TaWGe [P3m1, #156] | PET-OMAD-S (machine-learned potential) | single-crystal elastic constant C44: 58.35 GPa | Poisson's ratio (Voigt–Reuss–Hill average): 0.339 | speed of sound (longitudinal, polycrystalline): 4.130 km s⁻¹ | polycrystalline shear wave velocity: 2.040 km s⁻¹ | θ_D from the mean sound velocity: 265.4 K
Fe7Ni [P-6m2, #187] | MACE-MPA-0 (machine-learned potential) | single-crystal elastic constant C44: 31.76 GPa | Poisson's ratio (Voigt–Reuss–Hill average): 0.165 | speed of sound (longitudinal, polycrystalline): 3.796 km s⁻¹ | polycrystalline shear wave velocity: 2.404 km s⁻¹ | θ_D from the mean sound velocity: 353.2 K
hexagonal-diamond Ge [P63/mmc, #194] | PBEsol | single-crystal elastic constant C44: 37.50 GPa | Poisson's ratio (Voigt–Reuss–Hill average): 0.217 | empirically predicted hardness H_V: 6.931 GPa | speed of sound (longitudinal, polycrystalline): 4.900 km s⁻¹ | polycrystalline shear wave velocity: 2.947 km s⁻¹ | θ_D from the mean sound velocity: 342.1 K [experimental value: Ge (Fd-3m): Poisson's ratio = 0.207 (isotropic average of measured elastic constants), microindentation hardness = 800 kgf/mm² (single crystal), longitudinal speed of sound = 5.18 km/s (293 K), transverse speed of sound = 3.26 km/s, Debye temperature = 360 K (approximate value)]
Ag2Ni3 [R-3m, #166] | EAM (force field) | single-crystal elastic constant C44: 35.45 GPa | Poisson's ratio (Voigt–Reuss–Hill average): 0.355 | speed of sound (longitudinal, polycrystalline): 4.223 km s⁻¹ | polycrystalline shear wave velocity: 1.999 km s⁻¹ | θ_D from the mean sound velocity: 278.9 K
LiMgO2 [P4/mmm, #123], pressurized to 10 GPa | PBEsol | single-crystal elastic constant C44: -37.30 GPa
RbNbN2 [R-3m, #166] | PET-OMat-S (machine-learned potential) | single-crystal elastic constant C44: 43.34 GPa | Poisson's ratio (Voigt–Reuss–Hill average): 0.233 | speed of sound (longitudinal, polycrystalline): 6.212 km s⁻¹ | polycrystalline shear wave velocity: 3.667 km s⁻¹ | θ_D from the mean sound velocity: 490.8 K
MgCd2Te3 [P63mc, #186] | PET-OMAD-S+D3(BJ) (machine-learned potential) | single-crystal elastic constant C44: 9.40 GPa | Poisson's ratio (Voigt–Reuss–Hill average): 0.380 | speed of sound (longitudinal, polycrystalline): 3.265 km s⁻¹ | polycrystalline shear wave velocity: 1.438 km s⁻¹ | θ_D from the mean sound velocity: 151.1 K
Mn2HfTiO6 [R3, #146] | SevenNet-l3i5 (machine-learned potential) | single-crystal elastic constant C44: 40.29 GPa | Poisson's ratio (Voigt–Reuss–Hill average): 0.348 | speed of sound (longitudinal, polycrystalline): 6.021 km s⁻¹ | polycrystalline shear wave velocity: 2.908 km s⁻¹ | θ_D from the mean sound velocity: 426.9 K
TiWZn6 [P4/mmm, #123] | PET-OMat-S (machine-learned potential) | single-crystal elastic constant C44: 88.00 GPa
Zr5C2N3 [R-3m, #166] | PET-MAD-S 1.6 (machine-learned potential) | single-crystal elastic constant C44: 172.2 GPa | Poisson's ratio (Voigt–Reuss–Hill average): 0.214 | speed of sound (longitudinal, polycrystalline): 7.788 km s⁻¹ | polycrystalline shear wave velocity: 4.698 km s⁻¹ | θ_D from the mean sound velocity: 666.0 K
K2PtC2 [P-3m1, #164] | SevenNet-0 (machine-learned potential) | single-crystal elastic constant C44: 5.34 GPa | Poisson's ratio (Voigt–Reuss–Hill average): 0.305
YPbPTe [P4/mmm, #123] | PBE | single-crystal elastic constant C44: 18.81 GPa | Poisson's ratio (Voigt–Reuss–Hill average): 0.256 | speed of sound (longitudinal, polycrystalline): 4.005 km s⁻¹ | polycrystalline shear wave velocity: 2.295 km s⁻¹ | θ_D from the mean sound velocity: 247.2 K